| Compound | Symmetry | Case | Theory | Volume per atom [Å^3/atom] | experiment |
|---|---|---|---|---|---|
| ordered Mo0.5W0.5Ir3Ge4 | R3, #146 | - | SevenNet-l3i5 (machine-learned potential) | 15.2 | - |
| hexagonal cadmium selenide | - | under uniaxial strain of -2.4% in the [1-100] direction | optB88-vdW | 29.8 | unstrained CdSe (P63mc): volume 28.05 Å³/atom (diffraction) |